First-principles data

Q: What does RPBE give for the triclinic Pd13B2(1-10) surface in P-1, triclinic?
A: The surface energy σ is 1.2 J m-2.

Task: estimate the DD-RSH-CAM with spin-orbit coupling result for orthorhombic Y2BaS4 in Pnma, orthorhombic.
Answer: calculated VBM–CBM gap 3.2 eV

Q: What does r²SCAN give for the orthorhombic AlRbSiO4(100) surface in Pnma, orthorhombic?
A: The VBM depth below vacuum is 5.2 eV.

Task: estimate the r²SCAN result for orthorhombic IrPt15Se16 in Fmmm, orthorhombic.
Answer: cell volume per atom 22 A^3/atom

Task: estimate the r2SCAN+rVV10 result for Ca4Al2Si2O11 in C2.
Answer: rigidity modulus 92 GPa and Young's modulus 230 GPa

Q: What does r2SCAN+rVV10 give for a neutral Te vacancy defect in monoclinic GaInAg2Te2Se2 in C2, monoclinic?
A: The change in total supercell magnetisation on introducing a vacancy is 0.00 μ_B.

Q: What does an estimate of Ce³⁺'s light (PBEsol ΔSCF and a learned potential's force constants, scaled to measurement) give for rhombohedral YLa3O6 in R-3, rhombohedral?
A: The est. Ce(III) 5d-to-4f transition energy in emission is 2.99 eV.

Q: What does G0W0@r2SCAN give for ilmenite-type KSbO3?
A: The calculated G0W0 band gap is 5.58 eV.

Task: estimate the r²SCAN result for the orthorhombic CdYCsTe3(041) surface in Cmcm, orthorhombic.
Answer: surface energy σ 0.3 J m-2

Q: What does r²SCAN give for cubic GaTb16P15 in Im-3m, cubic?
A: The cell volume per atom is 23 A^3/atom.

Q: What does r²SCAN give for the cubic MoAg2O4(100) surface in Fd-3m, cubic (remark: may be polar)?
A: The surface energy σ is 0.8 J m-2.

Task: estimate the the RPA on formation and cohesion (on r2SCAN's orbitals) result for trigonal Co3Fe2Ge in P-3m1, trigonal (remark: from ferromagnetic hcp Co).
Answer: E_f (RPA) -0.13 eV/atom

Q: What does r²SCAN give for rhombohedral Pt7CoN16 in R-3, rhombohedral?
A: The crystal density is 12.45 g/cm3, the formation energy ΔE_cp relative to the most competing phases is 385 meV/atom, the crystal binding energy relative to isolated atoms is 4.70 eV/atom and the electronic density of states at the Fermi level N(E_F) is 0.19 per eV per atom.

Q: What does r²SCAN give for Ba8Sr8Ca8Mo7TeO48 in F-43m?
A: The formation energy is -2.9 eV/atom.

Task: estimate the r²SCAN result for Sr3Nb2O7 in I4/mmm.
Answer: area fraction of {001} facets in the Wulff shape 27.5 %

Q: What does r2SCAN+rVV10 give for the tetragonal InCd2CuS4(103) surface in I-4, tetragonal?
A: The surface energy σ is 0.7 J m-2.